Simulation summary

Within vdW-DF2, NiSn (P6/mmm, No. 191) is found to have a cell volume per atom of 20 Å³ per atom. Experiment gives NiSn (P63/mmc) a volume of 18.18 Å³/atom (diffraction).
Ti2MoPt (P4/mmm, No. 123) was studied in MACE-MPA-0 (machine-learned potential), where its cell volume per atom equals 16 Å³ per atom.
Ga2AlPAs2 (P3m1, No. 156) was studied in r²SCAN, where its average electron effective mass equals 0.09 m0.
Within r²SCAN, LaInSe3 (Pnma, No. 62) is found to have a ρ of 6.066 g/cm3, a mean nearest-neighbour distance of 2.771 Å, an a-axis length of 7.725 Å, a cell parameter along the b axis of 10.03 Å, a c lattice constant of 6.935 Å and an avg. NN distance at the In site (6 neighbors) of 2.753 Å. Experiment gives LaInSe3 (hexagonal) a density of 5.78 g/cm³ (directly measured density, not X-ray).
LuRhF6 (R-3, No. 148) was studied in rev-vdW-DF2, where its calculated E_g^dir equals 1.974 eV.
Zn4Se2STe (Pm) was studied in Stillinger-Weber (force field) (remark: doubtful: it includes the strain energy of another functional's geometry), where its energy relative to the composition-weighted average of Zn4Se3Te and Zn4S3Te in their Pmm2 forms equals -3.211 meV per atom.
Ti2GeO (R3m, No. 160) was studied in HSE, where its heat of formation equals -1.4 eV/atom.
Within r²SCAN, NbTa2 (Fd-3m) is found to have a DOS near E_F (about ±0.2 eV) of 1.245 states/eV per atom, a direction-averaged Drude plasma frequency of 3.485 eV and a bulk resistivity × MFP, directional mean of 11.73 10⁻¹⁶ Ω m².
Within SevenNet-0 (machine-learned potential), Mn3Si (P63/mmc) (remark: not the ground state) is found to have an incompressibility of 143 GPa.
Within r²SCAN, LiLuSi2O6 (R-3, No. 148) is found to have an average electron effective mass of 0.62 m0.
Sc4Au4CuAg3 (I4mm, No. 107) was studied in PET-MAD-S 1.6 (machine-learned potential), where its incompressibility equals 103 GPa.
Ni2Al (Cmc21) (at 5 GPa) was studied in HSE, where its DOS near E_F (about ±0.2 eV) equals 0.391 states/eV per atom.
Within r²SCAN, Mg3RhGa2 (Immm, No. 71) (-1% [100] uniaxial strain) is found to have a d_max from Rh to its first coordination shell of 2.723 Å.
Within r²SCAN, In2GaAs2Sb (P3m1, No. 156) (-1.6% [0001] uniaxial strain) is found to have a cell volume per atom of 29 Å³ per atom.
Ir2Cu2Ni (R-3m, No. 166) was studied in DFT-LDA, where its DOS near E_F (about ±0.2 eV) equals 0.901 states/eV per atom and its largest atomic spin magnetic moment equals 0.000 μ_B.
Mg2LaCuP3 (P63/mmc) was studied in r²SCAN, where its DOS near E_F (about ±0.4 eV) equals 0.367 states/eV per atom.
Within r²SCAN, MgScAu2 (P63/mmc, No. 194) is found to have an a-axis length of 4.546 Å, a c lattice constant of 8.592 Å, a ρ of 10.00 g/cm3 and a mean nearest-neighbour distance of 2.769 Å.
GaAl2As3 (C2221, No. 20) was studied in GGA-PBEsol, where its heat of formation equals -0.4 eV/atom.
Within SevenNet-l3i5 (machine-learned potential), Ba2LaO3F (P4/nmm, No. 129) is found to have a lowest zone-center optical phonon frequency (negative if imaginary) of -96.49 cm⁻¹.
CsRbAuCl (F-43m, No. 216) was studied in r²SCAN, where its hole eff. mass (directional harmonic avg.) equals 1.801 m0.
Within GGA-PBEsol, Cs2AuP (Cmcm, No. 63) is found to have a cell volume per atom of 33 Å³ per atom.
Within MACE-MPA-0 (machine-learned potential), MgGd3O (R-3m, No. 166) is found to have a cell volume per atom of 24 Å³ per atom.
Cs4TlBr5 (I4, No. 79) (+0.5% (001) biaxial strain) was studied in DD-r²SCANH+SOC, where its calculated E_g^dir equals 6.079 eV.
W4Ag (I4/m, No. 87) was studied in PET-OMAD-S (machine-learned potential) (remark: without LO-TO splitting), where its highest optical phonon frequency at Γ equals 195 cm⁻¹.
hexagonal LiO (+2% (11-20) biaxial strain) was studied in HISS, where its calculated VBM–CBM gap equals 5.5 eV. When unstrained LiO (P63/mmc) is measured, the optical gap is 3.0 eV (powder, 295 K, UV/Vis diffuse reflectance).
ThSiSe (I4/mmm, No. 139) ([110]–[001] shear strain: +1.5%) was studied in r²SCAN, where its lowest zone-center optical phonon frequency (negative if imaginary) equals -199.2 cm⁻¹.
Fe2Si (P-3m1, No. 164) ([0001]–[11-20] shear strain: +0.75%) was studied in HSE12s, where its DOS near E_F (about ±0.2 eV) equals 0.304 states/eV per atom, its spin polarization P close to the Fermi level equals -21.35 %, its largest atomic spin magnetic moment equals 3.295 μ_B, its E_strain equals -26.15 meV per atom and its τ equals 0.071 GPa.
Within vdW-DF, IrRh (P4/mmm, No. 123) is found to have a DOS near E_F (about ±0.2 eV) of 1.269 states/eV per atom, an avg. Fermi velocity v_F of 5.384 10⁵ m/s, a direction-averaged Drude plasma frequency of 9.235 eV, a Drude plasma frequency for light polarized in the basal plane of 9.339 eV, a c-axis unscreened plasma energy of 9.024 eV and a bulk resistivity × MFP, directional mean of 3.794 10⁻¹⁶ Ω m².
Within r²SCAN, KAlSe2 (R-3m, No. 166) is found to have a lowest zone-center optical phonon frequency (negative if imaginary) of 103.5 cm⁻¹, an average κ_L at room temperature of 3.196 W/m·K, a lattice thermal conductivity perpendicular to the c axis at room temperature of 3.427 W/m·K, a c-axis lattice thermal conductivity at room temperature of 2.733 W/m·K and an average κ_L at room temperature (isotopically pure) of 3.246 W/m·K.
Within GGA-PBEsol, MgZn2Te3 (Cmc21, No. 36) (remark: doubtful) is found to have an average κ_L at room temperature of 9.146 W/m·K and an average κ_L at room temperature (isotopically pure) of 9.409 W/m·K.
Ce3GaO (Pm-3m, No. 221) was studied in PBEsol+SOC, where its calculated VBM–CBM gap equals 0.0 eV.
Within WC, TaRhIr2 (P4/mmm, No. 123) (remark: doubtful: it includes the strain energy of another functional's geometry) is found to have a heat of formation of -0.7 eV/atom.